According to DFT-r2SCAN, manganese phosphorus trisulfide (MnPS$_3$) [C2/m] has a cell parameter a of 6.066 Å, a lattice constant b of 10.514 Å and a cell parameter along the c axis of 7.032 Å. In experiments on MnPS3 (C2/m), a = 6.077, b = 10.55, c = 6.805 Å (monoclinic layered, powder XRD, on the paper's own axes). At the r²SCAN+rVV10 level, spinel mercury chromium selenide shows a cell parameter a of 10.775 Å. When HgCr2Se4 (Fd-3m) is measured, a = 10.753 Å (spinel, 298 K). According to DFT-HSE06, Ca$_{10}$Ge$_{16}$B$_6$O$_{51}$ [Pba2] has a cell parameter a of 15.129 Å, a lattice constant b of 26.404 Å and a cell parameter along the c axis of 4.727 Å. According to B3LYP, nickel (Ni) [Fm$\bar{3}$m] has a cell parameter a of 3.548 Å. When it is measured, a = 3.524 Å (fcc). According to BLYP, KEuGeS$_4$ [P2$_1$] has a cell parameter a of 6.907 Å, a lattice constant b of 6.987 Å, a cell parameter along the c axis of 8.925 Å and a ∠(a, c) of 106.06 deg. At the PBE0 level, Nd2Ti2O7 [P21] shows a cell parameter a of 7.643 Å, a lattice constant b of 5.475 Å, a cell parameter along the c axis of 13.105 Å and a ∠(a, c) of 98.45 deg. Measurements on it find a = 7.67, b = 5.46, c = 12.99 Å (on the paper's own axes). According to DFT-r2SCAN, chalcopyrite silver aluminum selenide [I$\bar{4}$2d] has a cell parameter a of 6.003 Å and a cell parameter along the c axis of 10.910 Å. Measurements on AgAlSe2 (I-42d) find a = 5.96, c = 10.76 Å (chalcopyrite, 298 K). At the revPBE level, Mn15Si26 [I-42d] shows a cell parameter a of 5.513 Å and a cell parameter along the c axis of 65.280 Å. When it is measured, a = 5.531 Å (298 K). At the DFT (LDA) level, alpha-lithium iridate [C2/m] shows a cell parameter a of 4.909 Å, a lattice constant b of 8.826 Å, a cell parameter along the c axis of 5.014 Å and a ∠(a, c) of 108.82 deg. When it is measured, a = 5.175, b = 8.936, c = 5.119 Å (single crystal, 295 K, single-crystal X-ray diffraction, on the paper's own axes). At the PBE+D3 level, LaRh [Cmcm] shows a cell parameter a of 3.942 Å, a lattice constant b of 11.141 Å and a cell parameter along the c axis of 4.159 Å. At the HSE06+D3 level, triniobium octabromide (Nb$_3$Br$_8$) [R$\bar{3}$m] shows a cell parameter a of 6.989 Å and a cell parameter along the c axis of 38.203 Å. Experiment gives it a = 7.08, c = 38.975 Å (β). At the vdW-DF3-opt2 level, GdRh$_2$Si$_2$ [I4/mmm] shows a cell parameter a of 4.050 Å and a cell parameter along the c axis of 10.006 Å. In the lab, it shows a = 4.042, c = 9.986 Å (ThCr2Si2-type tetragonal, powder X-ray diffraction). At the DFT-HSE06 level, AlCl3 [C2/m] shows a cell parameter a of 5.972 Å, a lattice constant b of 10.342 Å, a cell parameter along the c axis of 7.157 Å and a ∠(a, c) of 106.07 deg. Measurements on it find a = 5.914, b = 10.234, c = 6.148 Å (diffraction structure refinement, on the paper's own axes). At the rev-vdW-DF2 level, Ba4Au3Ge20 [Pm-3n] shows a cell parameter a of 10.886 Å. Measurements on it find a = 10.797 Å (clathrate type I, 298 K). At the r²SCAN+D4 level, cotunnite-type calcium hydride [Pnma] shows a cell parameter a of 5.866 Å, a lattice constant b of 3.544 Å and a cell parameter along the c axis of 6.736 Å. In experiments on it, a = 5.945, b = 3.592, c = 6.805 Å (powder X-ray diffraction, on the paper's own axes). At the r²SCAN+D4 level, C15 NbCo$_2$ shows a cell parameter a of 6.763 Å. In experiments on it, a = 6.76 Å (C15).